{"formula": "Rb3Be2PaO6", "sg": "No. 164", "xc": "DFT (r2SCAN)", "number of 4p electrons per rubidium atom in filled states": 5.9, "rubidium 4p band centre (filled states only, valence band top at zero) [eV]": -9.87, "number of 6d electrons per protactinium atom in filled states": 1.7, "protactinium 6d band centre (filled states only, valence band top at zero) [eV]": -2.82, "number of 5f electrons per protactinium atom in filled states": 1.5, "protactinium 5f band centre (filled states only, valence band top at zero) [eV]": -1.67}
{"formula": "C9H9N3O4", "sg": "No. 2", "xc": "hybrid DFT (HSE06)", "theoretical smallest valence-to-conduction band separation at the same k-point [eV]": 5.10, "theoretical band gap in the presence of spin-orbit coupling [eV]": 5.01}
{"formula": "CsPO2S", "sg": "No. 14", "xc": "DFT (r2SCAN)", "cell volume per atom [Å³/atom]": 24, "measured": "volume 23.69 Å³/atom (diffraction)"}
{"formula": "Zr6MoRu5", "sg": "No. 65", "xc": "DFT (r2SCAN)", "partial DOS of Zr 4d states at E_F per eV and Zr atom": 0.25, "partial DOS of Mo 4d states at E_F per eV and Mo atom": 0.74, "partial DOS of Ru 4d states at E_F per eV and Ru atom": 0.26}
{"formula": "Na2Tl2IrO6", "sg": "C2/m", "xc": "DFT (r2SCAN)", "DOS at the Fermi level [per eV per atom]": 0.25}
{"formula": "LiZrIrGe", "sg": "No. 216", "xc": "DFT (r2SCAN)", "energy offset between the first and second valence bands [eV]": 0.00}
{"formula": "NiMnSe2", "sg": "No. 123", "xc": "r2SCAN+rVV10", "cell volume per atom [Å³/atom]": 18}
{"formula": "Rb2(OH)Br", "sg": "No. 11", "xc": "r2SCAN+rVV10", "formation enthalpy [eV atom⁻¹]": -1.7}
{"formula": "CaSnGe", "sg": "Cmcm", "xc": "DFT (r2SCAN)", "unscreened Drude plasma frequency ħω_p [eV]": 5.29, "lowest of the three principal unscreened plasma energies [eV]": 3.90, "energy of the lowest-lying plasmon [eV]": 13.15, "plasmonic quality factor −ε_1/ε_2 at 633 nm": 0.56, "total solar absorptance of an opaque surface [%]": 35, "light transmittance τ_v of a 10 nm layer [%]": 30}
{"formula": "AlAsS3", "sg": "C2/m", "xc": "hybrid DFT (HSE06)", "theoretical VBM–CBM gap [eV]": 2.0}
{"formula": "C8H7NO4S", "sg": "P-1", "xc": "r2SCAN+rVV10", "m_h* (6° from b) [m_e]": 2.3, "m_h at 4° to the (100) plane normal [m_e]": 7.9, "m_h* (6° from c*) [m_e]": 26}
{"formula": "MoFe2GaN", "sg": "No. 123", "xc": "DFT (r2SCAN)", "elastic constant C11 [GPa]": 383, "elastic constant C12 [GPa]": 144, "elastic constant C13 [GPa]": 95.7, "elastic constant C33 [GPa]": 478, "elastic constant C44 [GPa]": 80.7, "elastic constant C66 [GPa]": 111}
{"formula": "La2Ag5Zn5", "sg": "No. 47", "xc": "DFT (r2SCAN)", "number of 3d electrons per zinc atom in filled states": 10, "Zn 3d-band center vs. E_F (occupied states) [eV]": -7.42}
{"formula": "C4H6CuN6Na2O4", "sg": "P2/c", "xc": "hybrid DFT (HSE06)", "theoretical smallest valence-to-conduction band separation at the same k-point [eV]": 3.06}
{"formula": "La2Mn2Si2C", "sg": "No. 12", "xc": "DFT (r2SCAN)", "d ln μ/d ln V of the magnetic moment μ": 0.98, "inverse volume compressibility [GPa]": 71.5}
{"formula": "CeBC", "sg": "No. 19", "xc": "DFT (r2SCAN)", "DOS at the Fermi level [per eV per atom]": 0.61}
{"formula": "Ti6In2S", "sg": "P-62m", "xc": "DFT (r2SCAN)", "total magnetic moment per atom [μB/atom]": 0.0}
{"formula": "Cs4LaAc3S8", "sg": "No. 166", "xc": "r2SCAN+rVV10", "bulk-to-shear modulus ratio": 1.86, "longitudinal wave speed c_L [km s⁻¹]": 3.71, "transverse elastic wave velocity v_t [km s⁻¹]": 2.07, "mean sound velocity v_m [km s⁻¹]": 2.31, "Debye characteristic temperature [K]": 212, "theoretical minimum κ_L [W/m·K]": 0.42}
{"formula": "CrAmTeO6", "sg": "No. 163", "xc": "hybrid DFT (HSE06)", "theoretical VBM–CBM gap [eV]": 3.3}
{"formula": "Ra2CrTaO6", "sg": "No. 225", "xc": "r2SCAN+U", "energy above the convex hull [meV/atom]": 28, "theoretical density [g/cm^3]": 9.51, "formation energy with SOC [eV atom⁻¹]": -3.048}
{"formula": "Na2TcI6", "sg": "No. 148", "xc": "r2SCAN+rVV10", "energy above the convex hull [meV/atom]": 9, "cohesive energy (E_coh) [eV atom⁻¹]": 2.72, "theoretical density [g/cm^3]": 4.68, "formation energy with SOC [eV atom⁻¹]": -0.753}
{"formula": "LaRhBi", "sg": "Pnma", "xc": "DFT (r2SCAN)", "average interband contribution to Im(ε) in the 800–2500 nm range": 17}
{"formula": "TlCaP3O9", "sg": "No. 188", "xc": "DFT (r2SCAN)", "electron effective mass in the ab plane [m_e]": 1.3, "effective electron mass in the c direction [m_e]": 0.56}
{"formula": "MgCu6Al6", "sg": "No. 71", "xc": "DFT (r2SCAN)", "L*": 84, "CIELAB a* (+ red, − green)": 0.00, "CIELAB yellow-blue coordinate b*": -4, "CIE 1976 a,b chroma": 4}